Simulation summary

Experimentally, unstrained Na4SnS4 (tetragonal, second modification) has a band gap of 3.25 eV.
Task: estimate the DFT (r2SCAN) result for tetragonal Na$_{4}$SnS$_{4}$ (space group P$\bar{4}$2$_{1}$c) (+1% uniaxial deformation along [110]).
Answer: calculated energy band gap 2.56 eV

Q: What does GW (G0W0 from PBE) give for tetragonal AlNbO$_{4}$ (space group P$\bar{4}$m2)?
A: The calculated direct band gap is 3.474 eV.

Q: What does rev-vdW-DF2 give for MnNbS4 (space group Amm2)?
A: The cell volume per atom is 18.0 Å3/atom.

Task: estimate the HSE06@PBE result for a sheet of Ga3Se2S.
Answer: calculated energy band gap 2.76 eV

Q: What does DFT-PBE give for bcc Co (remark: doubtful: the cell is unstable against strain in DFT)?
A: The elastic modulus C$_{11}$ is 194.3 GPa, the elastic modulus C$_{12}$ is 214.8 GPa and the elastic modulus C$_{44}$ is 139.2 GPa.

Q: What does SevenNet-0 (machine-learned potential) give for cubic Rb$_{2}$AgCrF$_{6}$ (space group Fm$\bar{3}$m) (-1% uniaxial deformation along [110])?
A: The cell volume per atom is 17.1 Å3/atom.

Task: estimate the DFT-PBEsol result for trigonal CaCuAlSb$_{2}$ (space group P3m1) (+1.5% (0001) biaxial strain).
Answer: density of states N(E) averaged over approximately E$_{F}$ ± 0.2 eV 0.102 states/eV per atom, E$_{strain}$ 4.105 meV atom⁻¹ and half-trace of the in-plane stress tensor (compression negative) 1.790 GPa

Q: What does MACE-MPA-0 (machine-learned potential) give for monoclinic GeTi$_{5}$C$_{5}$Sn (space group Cm) (remark: without LO-TO splitting)?
A: The top zone-centre optical mode is 687 cm⁻¹.

In the lab, unstrained LiInSe2 (Pna21) shows a band gap of 2.86 eV.
Q: What does DFT-PBEsol give for beta-NaFeO2-type LiInSe$_{2}$ (-1% (010) biaxial strain)?
A: The calculated energy band gap is 1.67 eV.

Q: What does DFT-PBEsol give for tetragonal In$_{3}$O$_{4}$I (space group P4/mmm) (remark: doubtful)?
A: The density of states N(E) averaged over approximately E$_{F}$ ± 0.2 eV is 0.029 states/eV per atom.

Task: estimate the DFT-PBE result for Y2Al5BN8 (space group P3m1) (at 9 GPa).
Answer: cell volume per atom 11.3 Å3/atom

Q: What does DFT-PBEsol give for orthorhombic HfZr$_{2}$TiO$_{8}$ (space group C222) (uniaxial [001] strain of +1.6%, laterally clamped)?
A: The lowest Γ-point phonon frequency excluding acoustic modes (imaginary reported as negative) is 106.0 cm⁻¹.

Q: What does DFT-PBEsol give for hexagonal TiWSi (space group P$\bar{6}$2m)?
A: The calculated density is 9.731 g/cm3, the mean NN distance is 2.543 angstrom, the cell length a is 6.878 angstrom, the c lattice constant is 3.246 angstrom and the ⟨d$_{NN}$⟩ (W site, 12-fold coordination) is 2.799 angstrom.

Task: estimate the DFT-PBE result for tetragonal Zn$_{3}$STe$_{2}$ (space group I$\bar{4}$m2).
Answer: bulk elastic modulus 50 GPa

Task: estimate the DFT-PBE result for orthorhombic TaNbO$_{5}$ (space group Pmm2).
Answer: calculated direct band gap 2.367 eV

Q: What does SevenNet-0 (machine-learned potential) give for rhombohedral InAl$_{3}$O$_{6}$ (space group R3)?
A: The cell volume per atom is 9.7 Å3/atom.

Q: What does DFT-PBEsol give for monoclinic Sn$_{4}$SeTe$_{3}$ (space group C2/m)?
A: The cell volume per atom is 29.6 Å3/atom.

Task: estimate the hybrid DFT (HSE06) result for orthorhombic W$_{2}$MoSe$_{9}$ (space group Cmmm).
Answer: calculated energy band gap 0.00 eV

Q: What does MACE-MPA-0 (machine-learned potential) give for tetragonal ReMoO$_{6}$ (space group P42$_{1}$2)?
A: The cell volume per atom is 13.9 Å3/atom.

Q: What does SevenNet-0+D3(BJ) (machine-learned potential) give for tetragonal BaSrZrSnO$_{6}$ (space group P4$_{2}$/mmc)?
A: The cell volume per atom is 14.4 Å3/atom.

Q: What does DFT (r2SCAN) give for tetragonal In$_{3}$P$_{2}$As (space group I$\bar{4}$m2) (-1.6% (100) biaxial strain)?
A: The cell volume per atom is 26.1 Å3/atom.

Task: estimate the DFT (r2SCAN) result for Mg2Zn3Se5 (space group R3m) (on the lattice of Mg2Zn3S5).
Answer: calculated energy band gap 2.81 eV

Q: What does HSE06@PBE give for In2AlP3 (space group I-4m2)?
A: The calculated direct band gap is 1.863 eV.

When SiO2 (P3221) is measured, the volume is 12.56 Å³/atom (diffraction).
Q: What does PBE+D3 give for alpha-quartz SiO$_{2}$ (space group P3$_{2}$21)?
A: The cell volume per atom is 12.8 Å3/atom.

Task: estimate the revPBE result for hexagonal SnGe (space group P6$_{3}$/mmc).
Answer: density of states N(E) averaged over approximately E$_{F}$ ± 0.2 eV 0.518 states/eV per atom and mean Fermi velocity ⟨v$_{F}$⟩ 9.780 10⁵ m/s

Q: What does DFT (r2SCAN) give for AuIn3 (space group Pm-3n) (remark: doubtful)?
A: The density of states N(E) averaged over approximately E$_{F}$ ± 0.2 eV is 0.426 states/eV per atom.

Q: What does SevenNet-l3i5 (machine-learned potential) give for rhombohedral Zr$_{4}$GeO$_{10}$ (space group R$\bar{3}$m)?
A: The modulus of rigidity (Hill average) is 76.88 GPa, the E$_{Hill}$ is 207.3 GPa, the elastic modulus C$_{11}$ is 318.9 GPa, the elastic modulus C$_{12}$ is 167.7 GPa, the elastic modulus C$_{13}$ is 195.2 GPa and the elastic modulus C$_{33}$ is 295.6 GPa.

Task: estimate the DFT-PBE result for TaRuGe (space group P4/nmm).
Answer: calculated density 12.10 g/cm3, mean NN distance 2.534 angstrom, cell length a 3.817 angstrom, c lattice constant 6.682 angstrom and ⟨d$_{NN}$⟩ (Ru site, 9-fold coordination) 2.763 angstrom

Q: What does PBE+D3 give for LaBiAl2O6 (space group I-42m)?
A: The cell volume per atom is 10.9 Å3/atom.

Q: What does MACE-MPA-0 (machine-learned potential) give for ReO3-type WO$_{3}$ (uniaxial [001] strain of +2%, laterally clamped)?
A: The E$_{strain}$ is 9.073 meV atom⁻¹ and the longitudinal stress in uniaxial tension (+) or compression (−) is 9.800 GPa.

Q: What does optB88-vdW give for trigonal TaNbMo (space group P3m1)?
A: The cell volume per atom is 17.3 Å3/atom.

As measured, unstrained C (diamond, Fd-3m) has a band gap of 5.3 eV (298 K).
Task: estimate the GW (G0W0 from PBE) result for cubic diamond (C) (+1% biaxial strain parallel to (111), zero out-of-plane strain).
Answer: calculated energy band gap 5.49 eV